Computed values

| Crystal | Symmetry | Case | Functional | Remark | top zone-centre optical mode [1/cm] | measured |
|---|---|---|---|---|---|---|
| inverse Heusler Mn<sub>2</sub>FeGa | F-43m | ε<sub>biax</sub> = -2% in the (001) plane | PBEsol | doubtful; without LO-TO splitting | 292 | - |
| Ba<sub>3</sub>Sc<sub>2</sub>WO<sub>9</sub> | P-3m1 | - | PET-OMat-S+D3(BJ) (machine-learned potential) | without LO-TO splitting | 812 | - |
| L21 Fe2MnGa | Fm-3m | - | HSE06 | not the ground state; doubtful; without LO-TO splitting | 189 | - |
| ZrAl<sub>2</sub> | P6/mmm | -4.5% [1-100] uniaxial strain, lateral dimensions fixed | vdW-DF3-opt2 | without LO-TO splitting | 459 | - |
| BaSrAuAg | F-43m | - | HSE06 | without LO-TO splitting | 107 | - |
| BaPdSnSi2 | I4mm | - | PBEsol | without LO-TO splitting | 279 | - |
| Au | R-3m | - | PBEsol | without LO-TO splitting | 128 | - |
| CuAgZnSiSTe<sub>3</sub> | P1 | ε<sub>biax</sub> = +0.8% in the (001) plane | r2SCAN | without LO-TO splitting | 422 | - |
| Sr<sub>3</sub>Sc<sub>2</sub>Cu<sub>2</sub>O<sub>5</sub>Se<sub>2</sub> | I4/mmm | - | PBEsol | without LO-TO splitting | 738 | - |
| NbGa | Cmcm | - | HSEsol | without LO-TO splitting | 312 | - |
| wurtzite CdTe | P6<sub>3</sub>mc | ε<sub>biax</sub> = -0.75% in the (11-20) plane | PBEsol | without LO-TO splitting | 148 | unstrained CdTe (F-43m): highest zone-centre phonon = 141 cm⁻¹ (Raman scattering) |
| ordered In<sub>0.5</sub>Ga<sub>0.25</sub>Al<sub>0.25</sub>P<sub>0.75</sub>Sb<sub>0.25</sub> | Cm | ε<sub>biax</sub> = +2% in the (001) plane | r2SCAN | without LO-TO splitting | 371 | - |
| tetragonal BaPdSiGe2 | I4mm, No. 107 | biaxially strained by +2% in the (100) plane | r2SCAN | without LO-TO splitting | 260 | - |
| FePd<sub>2</sub>Cu | P4/mmm | uniaxially strained by -1.5% along [001] | EAM (force field) | without LO-TO splitting | 247 | - |
| rock-salt CaO | Fm-3m | +3% uniaxial strain along [110] | r2SCAN | without LO-TO splitting | 310 | unstrained CaO (Fm-3m): highest zone-centre phonon = 295 cm⁻¹ (infrared dielectric response) |
| SrLa<sub>3</sub>Zn<sub>2</sub> | P4/mmm | - | PBEsol | without LO-TO splitting | 123 | - |